According to GW (G0W0 from PBEsol), M'-YTaO4 has a computed smallest direct gap of 6.277 eV. Experimentally, YTaO4 (C2/c) has a band gap of 5.0 eV (transmittance).
According to HSE06@PBE, Cd8S5Se3 (space group P3m1, trigonal) has a computed smallest direct gap of 1.559 eV.
According to vdW-DF-cx, cubic WO3 (uniaxial strain ∥ [001]: -4.5%, transverse dimensions constant) has a computed smallest direct gap of 1.516 eV. Experimentally, unstrained WO3 (P21/c) has a smallest direct gap of 3.5 eV (direct optical gap, photoelectrochemical).
At the GLLB-SC level, InScN2 (space group P3m1, trigonal) (under uniaxial strain of +2% in the [1-100] direction) shows a computed smallest direct gap of 2.530 eV.
At the HSE06@PBE level, wurtzite MgTe (space group P63mc, hexagonal) (+1.5% equibiaxial strain in (10-10)) shows a computed smallest direct gap of 2.973 eV. Measurements on unstrained MgTe (β, wurtzite, P63mc) find a band gap of 3.49 eV (direct).
At the WC level, MgZn2O3 (space group P3m1, trigonal) shows a computed smallest direct gap of 1.142 eV. In the lab, MgZn2O3 (alloy, P63mc) shows a band gap of 3.99 eV (film, optical transmission).
According to HSE06@PBE, BiTaO4 (space group P-4m2, tetragonal) has a computed smallest direct gap of 2.746 eV. Experimentally, BiTaO4 (P-1) has a band gap of 3.06 eV (powder, UV-vis diffuse reflectance).
At the HSE06@PBE level, CdAl2Se2Te2 (space group C2) (-3% biaxial strain in the (001) plane) shows a computed smallest direct gap of 2.212 eV.
According to DFT-PBE, AlB2N3 (space group Amm2) (at 3 GPa) has a computed smallest direct gap of 3.220 eV.
According to PBE+D3(BJ), KAlTe2 (space group I4/mcm, tetragonal) (+1% equibiaxial strain in (001)) has a computed smallest direct gap of 1.761 eV.
At the GW (G0W0 from PBE) level, MgGeN2 (space group P3m1, trigonal) shows a computed smallest direct gap of 1.305 eV. Experimentally, MgGeN2 (Pna21) has a band gap of 4.28 eV (film, optical transmittance).
At the HSE03 level, Mg2CrSeO8 (space group Amm2, orthorhombic) shows a computed smallest direct gap of 3.571 eV.
According to GW (G0W0 from PBE), rock salt MgS (space group Fm-3m, cubic) ((001) biaxial strain, ε∥ = +3%, ε⊥ = 0) has a computed smallest direct gap of 4.514 eV.
At the GW (G0W0 from PBEsol) level, zinc blende GaAs (-1.5% equibiaxial strain in (001)) shows a computed smallest direct gap of 1.383 eV. Experimentally, unstrained GaAs (F-43m) has a band gap of 1.43 eV (bulk).
At the HSE06@PBE level, PbZrO3 (space group Amm2, orthorhombic) (+1.5% equibiaxial strain in (100)) shows a computed smallest direct gap of 4.032 eV.
At the GW (G0W0 from PBEsol) level, wurtzite AlN (space group P63mc) (+1.5% biaxial strain in the (0001) plane) shows a computed smallest direct gap of 5.465 eV. When unstrained AlN (P63mc) is measured, the band gap is 6.1 eV (direct).